Simulation summary

Experimentally, Ba2V2O7 (P-1) has a band gap of 3.09 eV (powder, UV-visible absorption edge). When Ba2V2O7 [C2/m, No. 12] is calculated with LDA+U, the calculated max. energy gap near EF is 3.468 eV and the calculated HOMO-LUMO gap is 3.468 eV.

When a Na-for-Li substitution (Na(Li)) in Li2NbVSe4 [P-6m2, No. 187] (1 out of 8) is calculated with MGGAC, the calculated max. energy gap near EF is 0.263 eV and the calculated HOMO-LUMO gap is 0.263 eV.